When rock-salt GaTe (Fm-3m) (-2% uniaxial strain along [111]) is calculated with HISS+SOC, the calculated electronic band gap is 0.0 eV. As measured, unstrained GaTe (monoclinic layered, C2/m) has a band gap of 1.66 eV (photoluminescence).

When Mg4 S3 Se2 Zn1 (R3m) (under biaxial strain of +0.5% in the (0001) plane) is calculated with hybrid DFT (HSE06), the calculated electronic band gap is 3.2 eV.

When Au1 S2 Sc1 (P3m1) is calculated with r2SCANh, the calculated electronic band gap is 2.2 eV.

We ran HSE12s on Ga2 Hg2 S3 Se1 (Cm) and found that its calculated electronic band gap is 0.0 eV.

When Al3 Hf2 Zr1 (Cmmm) (in the unit cell of Hf2ZrIn3) is calculated with HISS, the calculated electronic band gap is 0.0 eV.

We ran DD-RSH-CAM on Cd2 Mg1 O6 W1 (R3) (at a pressure of 2.5 GPa) and found that its calculated electronic band gap is 5.1 eV.

When Ag1 Cl3 Na2 (Immm) (under biaxial strain of +1% in the (001) plane) is calculated with rMGGAC, the calculated electronic band gap is 3.4 eV.

We ran hybrid DFT (HSE06) on Ir2RhAl3 (Cmmm) and found that its calculated electronic band gap is 0.0 eV.

When silicon carbide (SiC) (C2/m) is calculated with hybrid DFT (HSE06), the calculated electronic band gap is 1.0 eV. As measured, SiC (α (hexagonal), P63mc) has a band gap of 2.9 eV.

We ran hybrid DFT (HSE06) on Cd4HgSe2Te3 (R3m) and found that its calculated electronic band gap is 0.7 eV.

We ran HISS on Ga6 S1 Se5 (P3m1) (at a pressure of 3 GPa) and found that its calculated electronic band gap is 1.9 eV.

When Al1 Co1 Mn2 (F-43m) ([110], [001] shear strain component = +3%) is calculated with hybrid DFT (HSE06), the calculated electronic band gap is 0.0 eV.